Calculated properties

TPSS run on K2SeF2Cl4 (space group I4/mmm, no. 139) finished: volume = 26.3 Å³ per atom
SevenNet-l3i5 (machine-learned potential) run on CoGeO3 (space group R32) finished: volume = 10.1 Å³ per atom [experiment: CoGeO3 (C2/c): volume = 11.11 Å³/atom (diffraction)]
BEEF-vdW run on TiMo3S6Te2 (space group P3m1, no. 156), (0001) in-plane biaxial strain of -1.6% finished: volume = 20.7 Å³ per atom
PBEsol run on Fe2Co7Pt3 (space group Cm, no. 8), (001) in-plane biaxial strain of -1% finished: volume = 11.8 Å³ per atom
PBEsol run on B2PAs (space group R3m, no. 160), (10-10) in-plane biaxial strain of +1.2% finished: volume = 12.8 Å³ per atom
PET-OMat-S (machine-learned potential) run on Ti2Cu6B (space group Fm-3m) finished: volume = 12.6 Å³ per atom
PET-OMAD-S (machine-learned potential) run on In5P2As2Sb (space group R3m, no. 160) finished: volume = 28.2 Å³ per atom
PET-OMat-S (machine-learned potential) run on LaZnGa (space group P6_3/mmc, no. 194) finished: volume = 23.5 Å³ per atom